Al2NP (space group R3m)
functional: rev-vdW-DF2
volume: 15.2 Å³ per atom

Cd3ZnSSe3 (space group P3m1), uniaxial strain ε = +1.5% along [1-100]
functional: PBEsol
volume: 26.0 Å³ per atom

YAlCl6 (space group C2)
functional: r2SCAN+D3(BJ)
calculated band gap: 5.03 eV

ZrPtSi (space group Pnma), uniaxial strain ε = +1.2% along [100]
functional: r2SCAN
volume: 16.4 Å³ per atom
experimental value: unstrained ZrPtSi (Pnma): volume 16.17 Å³/atom (295 K, diffraction)

Ru5CoNi (space group R3m)
functional: PBEsol
formation energy: 0.15 eV per atom

LuAu2Sn (space group Fm-3m)
functional: r2SCAN
remark: doubtful: it includes the strain energy of another functional's geometry
formation energy: -0.64 eV per atom

MnPtPd2 (space group P4/mmm), on the lattice of MnPtNi2
functional: rMS-RPBEl
density of states within about 0.2 eV of the Fermi level: 0.784 states/eV per atom
mean Fermi velocity: 3.988 10⁵ m/s
spin polarisation near the Fermi level: 28.09 %
largest spin moment on one atom: 3.601 μB

HfZrTi2Ni2Ru2 (space group P-4m2)
functional: PBEsol+DMFT
largest lasting moment of a d shell in the paramagnet: 0.155 μB
largest instantaneous moment of a d shell: 1.598 μB
mass enhancement of the quasiparticles: 1.221

PdCu2Si (space group P4/mmm)
functional: PBEsol
remark: doubtful
mean Fermi velocity: 7.397 10⁵ m/s

BaSr2CaTe4 (space group P2/m)
functional: B1WC
calculated band gap: 2.31 eV

Si3Ge4 (space group C2/m), external pressure of 2 GPa
functional: SCAN
remark: doubtful
electron effective mass: 0.26 electron masses

Rh4AuMg3 (space group I41/amd), external pressure of 2.5 GPa
functional: r2SCAN
volume: 14.7 Å³ per atom

InGaTe3 (space group R3m)
functional: BEEF-vdW
density of states within about 0.2 eV of the Fermi level: 0.377 states/eV per atom

ZrNb2CrC4 (space group R3m)
functional: MACE-MPA-0 (machine-learned potential)
formation energy: -0.44 eV per atom

InAlCl6 (space group C2)
functional: PBEsol+D3(BJ)
formation energy: -1.48 eV per atom

D022 NbPd3 (space group I4/mmm), +1.5% biaxial strain in the (110) plane
functional: PET-OMAD-S (machine-learned potential)
energy relative to the unstrained cell: 7.228 meV/atom
mean in-plane stress, positive in tension: 5.076 GPa

Pd9Ni2Te (space group P4/mmm)
functional: MACE-MPA-0 (machine-learned potential)
volume: 15.2 Å³ per atom

BaSrTi2O6 (space group Cm)
functional: rigid-ion Morse (force field)
remark: doubtful
volume: 12.4 Å³ per atom

MgHg2Zn2Te5 (space group C222)
functional: HSE06
energy relative to the I-4m2 order: 0.974 meV/atom

PbCO3 (space group Pmmn), at 4 GPa
functional: r2SCAN+rVV10
lattice constant a: 4.919 Å
lattice constant b: 5.194 Å
lattice constant c: 4.474 Å
density: 7.764 g/cm³
mean distance to the nearest neighbour: 1.555 Å
shortest distance from C to its first shell of neighbours: 1.286 Å
experimental value: PbCO3 (cerussite, Pnma) at ambient pressure: density 6.6 g/cm³ (average for mineral)

NiAs-type TiTe, external pressure of 4.5 GPa
functional: HSE06
calculated band gap: 0.00 eV

Sr6SnO8 (space group Fm-3m)
functional: SevenNet-0 (machine-learned potential)
volume: 17.8 Å³ per atom

Cs2YbBrCl3 (space group Cmme)
functional: MACE-MPA-0 (machine-learned potential)
formation energy: -2.29 eV per atom

Sn4H6Cl10Si4 (space group P-1)
functional: GLLB-SC
calculated band gap: 5.30 eV